- Ag2CdO4 in I41/a, (001) surface, against: water: HSE06, with the vacuum from r2SCAN HSE06-calculated ionization energy (IE) 7.16 eV, HSE06 electron affinity 5.01 eV
- orthorhombic Hg3Tl2Se4 in Pnma: r2SCAN+rVV10 volume 28.1 Å³ per atom [experiment: Hg3Tl2Se4 (C2/c): volume 27.26 Å³/atom (293 K, diffraction)]
- anti-NiAs-type CrH: DFT (PBE) E_form -0.01 eV per atom [experiment: formation enthalpy -6 kJ/mol (298 to 423 K)]
- Cs3VSe4 in Pnma: r2SCAN+rVV10 net magnetic moment μ 0.00 Bohr magnetons per atom
- cubic BeRh2Ge in Fm-3m: DFT (r2SCAN) E_form -0.59 eV per atom
- Na3AuS2 in R-3c: DFT (PBE) volume 24.0 Å³ per atom [experiment: volume 23.31 Å³/atom (diffraction)]
- SrLaMn2O6 in I4/mmm: DFT (r2SCAN) mass density 6.30 g/cc, ΔE vs. competing phases 1 meV per atom, cohesive energy of the solid 5.76 eV per atom, D(E_F) 0.10 per eV per atom [experiment: La0.5Sr0.5MnO3 (alloy, rhombohedral perovskite, R-3c): density 6.24 g/cm³ (powder XRD Rietveld)]
- monoclinic Zr2CsSe4 in P2/m: r2SCAN+rVV10 volume 31.1 Å³ per atom
- Ni2Ge in P63/mmc: DFT (r2SCAN) calculated bandgap 0.00 eV
- RhBi2 in P21/c: hybrid DFT (HSE06) calculated bandgap 0.00 eV [experiment: RhBi2 (phase not stated): band gap 0 eV (a metal, no gap)]
- tetragonal AlPd4Mn2Sb in P4/mmm: DFT (r2SCAN) modulus of elasticity in shear 31 GPa, elastic modulus (E) 87 GPa
- tetragonal ZnSmSb2 in P4/nmm: DFT (PBEsol) PBEsol band gap excluding f states (at the Hubbard-I valence) 0.0 eV
- rhombohedral LuI3 in R-3: DFT (PBE) E_form -1.37 eV per atom [experiment: formation enthalpy -548 kJ/mol (298 K)]
- tetragonal La2CaSe4 in I-42d, without spin polarization: DFT (r2SCAN) K_0 58 GPa
- tetragonal Cr2ThSi2 in I4/mmm: DFT (PBE) E_form -0.47 eV per atom
- scheelite-type VLuO4: r2SCAN+rVV10 mass density 7.17 g/cc, ΔE vs. competing phases -200 meV per atom, cohesive energy of the solid 6.77 eV per atom [experiment: VLuO4 (zircon type, I41/amd): density 6.23 g/cm³]